First-principles data

Compound & Symmetry & Case & Method & Result & measured \\
\hline
C$_{6}$H$_{22}$Br$_{4}$N$_{2}$Sn & P$\bar{1}$, No. 2 & - & r²SCAN+D3(BJ) & lattice parameter along the a axis 6.769 Å; length of lattice vector b 7.522 Å; c lattice constant 8.354 Å; theoretical density 2.341 g cm⁻³; average nearest-neighbour interatomic distance 1.248 Å; shortest center-to-vertex distance in the N coordination polyhedron 1.034 Å & - \\
anticotunnite lithium oxide & - & -1.5% equibiaxial strain in (100) & HSE06 & lattice parameter along the a axis 5.073 Å; length of lattice vector b 3.039 Å; c lattice constant 5.727 Å; theoretical density 2.248 g cm⁻³; average nearest-neighbour interatomic distance 1.921 Å; shortest center-to-vertex distance in the Li coordination polyhedron 1.909 Å & unstrained Li2O (Fm-3m): density = 2013 kg/m³ (298 K) \\
CuO & P42/mmc & - & r2SCAN & lattice parameter along the a axis 2.899 Å; c lattice constant 5.135 Å; theoretical density 6.120 g cm⁻³; average nearest-neighbour interatomic distance 1.936 Å; shortest center-to-vertex distance in the O coordination polyhedron 1.936 Å; distance from oxygen to the furthest atom in its first coordination sphere 1.936 Å & CuO (C2/c): density = 6.43 g/cm³ (specific gravity) \\
D019 SnTi$_{3}$ & P6$_{3}$/mmc, No. 194 & -2% equibiaxial strain in (0001) & r2SCAN & lattice parameter along the a axis 5.773 Å; c lattice constant 4.811 Å; theoretical density 6.274 g cm⁻³; average nearest-neighbour interatomic distance 2.869 Å; shortest center-to-vertex distance in the Ti coordination polyhedron 2.863 Å; distance from titanium to the furthest atom in its first coordination sphere 2.934 Å & unstrained SnTi3 (P63/mmc): density = 6 g/cm³; unstrained SnTi3 (hexagonal D0_19, P63/mmc): a = 5.916, c = 4.764 Å (literature value) \\
YSc2In2N5 & R3m & - & r2SCAN & lattice parameter along the a axis 3.300 Å; c lattice constant 39.99 Å; theoretical density 6.318 g cm⁻³; average nearest-neighbour interatomic distance 2.309 Å & - \\
Al$_{3}$Hf$_{3}$Pd$_{2}$ & P$\bar{6}$2m, No. 189 & uniaxial strain ε = -1% along [1$\bar{1}$00] & r2SCAN & lattice parameter along the a axis 7.075 Å; c lattice constant 3.344 Å; theoretical density 9.444 g cm⁻³; average nearest-neighbour interatomic distance 2.749 Å; shortest center-to-vertex distance in the Hf coordination polyhedron 2.725 Å; distance from hafnium to the furthest atom in its first coordination sphere 3.344 Å & - \\
Cd$_{4}$SSe$_{3}$TeZn & C2, No. 5 & uniaxial strain ε = +1.6% along [010] & r2SCAN & lattice parameter along the a axis 6.023 Å; length of lattice vector b 30.97 Å; c lattice constant 6.030 Å; theoretical density 5.384 g cm⁻³; average nearest-neighbour interatomic distance 2.593 Å; shortest center-to-vertex distance in the Cd coordination polyhedron 2.561 Å & - \\
Ag$_{3}$Ba$_{2}$Se$_{2}$Te$_{2}$ & I4/mmm, No. 139 & - & r2SCAN & lattice parameter along the a axis 5.375 Å; c lattice constant 18.77 Å; theoretical density 6.192 g cm⁻³; average nearest-neighbour interatomic distance 2.903 Å & - \\
Pt3S3TeSe2 & Cm & +1.6% biaxial strain in the (001) plane & PBEsol & lattice parameter along the a axis 12.07 Å; length of lattice vector b 3.762 Å; c lattice constant 8.354 Å; theoretical density 8.574 g cm⁻³; average nearest-neighbour interatomic distance 2.437 Å; shortest center-to-vertex distance in the S coordination polyhedron 2.347 Å & - \\
CuFePt$_{6}$ & P4/mmm, No. 123 & - & PBEsol & lattice parameter along the a axis 3.852 Å; c lattice constant 7.667 Å; theoretical density 18.83 g cm⁻³; average nearest-neighbour interatomic distance 2.712 Å & - \\
Bi$_{2}$Se$_{3}$Sn$_{3}$Te$_{3}$ & C2/m, No. 12 & +1% equibiaxial strain in (010) & r2SCAN & lattice parameter along the a axis 13.99 Å; length of lattice vector b 6.085 Å; c lattice constant 8.723 Å; theoretical density 6.618 g cm⁻³; average nearest-neighbour interatomic distance 2.991 Å; shortest center-to-vertex distance in the Sn coordination polyhedron 2.889 Å & - \\
InNiPd$_{4}$ & Cmmm, No. 65 & under an applied pressure of 1.5 GPa & r2SCAN & lattice parameter along the a axis 3.996 Å; length of lattice vector b 11.16 Å; c lattice constant 3.992 Å; theoretical density 11.18 g cm⁻³; average nearest-neighbour interatomic distance 2.698 Å; shortest center-to-vertex distance in the Pd coordination polyhedron 2.697 Å & - \\
GePd$_{2}$ & P4/nmm, No. 129 & +2.4% equibiaxial strain in (001) & r2SCAN & lattice parameter along the a axis 3.899 Å; c lattice constant 6.292 Å; theoretical density 9.909 g cm⁻³; average nearest-neighbour interatomic distance 2.439 Å; shortest center-to-vertex distance in the Pd coordination polyhedron 2.394 Å; distance from palladium to the furthest atom in its first coordination sphere 3.006 Å & unstrained GePd2 (Fe2P type, P-62m): density = 10.69 g/cm³ (X-ray density) \\
Au$_{3}$Pt$_{2}$ & R$\bar{3}$m, No. 166 & under an applied pressure of 4 GPa & r2SCAN & lattice parameter along the a axis 2.827 Å; c lattice constant 35.22 Å; theoretical density 20.06 g cm⁻³; average nearest-neighbour interatomic distance 2.827 Å; shortest center-to-vertex distance in the Au coordination polyhedron 2.827 Å; distance from gold to the furthest atom in its first coordination sphere 2.902 Å & - \\
Ni$_{4}$PdPt$_{2}$ & C2/m, No. 12 & magnetic ordering: ferromagnetic & PBEsol & lattice parameter along the a axis 11.02 Å; length of lattice vector b 2.654 Å; c lattice constant 6.357 Å; theoretical density 13.92 g cm⁻³; average nearest-neighbour interatomic distance 2.508 Å; lattice parameter β (conventional cell) 110.2 degrees & - \\
Cr$_{2}$Ru & Fd$\bar{3}$m, No. 227 & under an applied pressure of 1.5 GPa & r2SCAN & lattice parameter along the a axis 6.595 Å; theoretical density 9.495 g cm⁻³; average nearest-neighbour interatomic distance 2.466 Å; shortest center-to-vertex distance in the Ru coordination polyhedron 2.734 Å; distance from ruthenium to the furthest atom in its first coordination sphere 2.856 Å; relative volume change -0.505 % & - \\
Co$_{2}$Ni$_{3}$Pt & P3m1, No. 156 & -3.6% equibiaxial strain in (0001) & PBEsol & lattice parameter along the a axis 2.462 Å; c lattice constant 12.45 Å; theoretical density 12.42 g cm⁻³; average nearest-neighbour interatomic distance 2.444 Å; shortest center-to-vertex distance in the Pt coordination polyhedron 2.462 Å; distance from platinum to the furthest atom in its first coordination sphere 2.664 Å & - \\
MoPSb & Cmc21 & -0.8% biaxial strain in the (100) plane & r2SCAN & lattice parameter along the a axis 3.292 Å; length of lattice vector b 11.94 Å; c lattice constant 5.421 Å; theoretical density 7.749 g cm⁻³; average nearest-neighbour interatomic distance 2.500 Å; shortest center-to-vertex distance in the Sb coordination polyhedron 2.508 Å & - \\
Co$_{5}$Cu & Cmmm, No. 65 & - & r2SCAN & lattice parameter along the a axis 3.609 Å; length of lattice vector b 10.06 Å; c lattice constant 3.616 Å; theoretical density 9.062 g cm⁻³; average nearest-neighbour interatomic distance 2.441 Å; shortest center-to-vertex distance in the Co coordination polyhedron 2.416 Å & - \\
CrB-type ScSi & Cmcm & at 4 GPa & r2SCAN & lattice parameter along the a axis 3.950 Å; length of lattice vector b 9.792 Å; c lattice constant 3.621 Å; theoretical density 3.464 g cm⁻³; average nearest-neighbour interatomic distance 2.572 Å; shortest center-to-vertex distance in the Sc coordination polyhedron 2.740 Å & ScSi (Cmcm): a = 3.988, b = 9.882, c = 3.659 Å (powder, experimental cell quoted from ICSD 42946, on the paper's own axes); ScSi (CrB type, Cmcm) at ambient pressure: density = 3.36 g/cm³ \\
Se$_{8}$TaW$_{3}$ & P$\bar{6}$m2, No. 187 & -1.6% equibiaxial strain in (0001) & r²SCAN+rVV10 & lattice parameter along the a axis 3.293 Å; c lattice constant 26.36 Å; theoretical density 9.150 g cm⁻³; average nearest-neighbour interatomic distance 2.539 Å; shortest center-to-vertex distance in the Se coordination polyhedron 2.532 Å; distance from selenium to the furthest atom in its first coordination sphere 2.562 Å & - \\
CrH$_{6}$La & R$\bar{3}$m, No. 166 & - & PBEsol & lattice parameter along the a axis 4.607 Å; c lattice constant 11.70 Å; theoretical density 4.564 g cm⁻³; average nearest-neighbour interatomic distance 1.790 Å & - \\
Au$_{2}$PdSn$_{4}$ & R$\bar{3}$m, No. 166 & - & r2SCAN & lattice parameter along the a axis 4.435 Å; c lattice constant 28.35 Å; theoretical density 10.06 g cm⁻³; average nearest-neighbour interatomic distance 2.768 Å & - \\
CuFe$_{2}$Ni$_{3}$ & P4/mmm, No. 123 & +0.75% equibiaxial strain in (110) & PBEsol & lattice parameter along the a axis 2.478 Å; c lattice constant 10.58 Å; theoretical density 8.977 g cm⁻³; average nearest-neighbour interatomic distance 2.462 Å; shortest center-to-vertex distance in the Ni coordination polyhedron 2.454 Å; distance from nickel to the furthest atom in its first coordination sphere 2.518 Å & - \\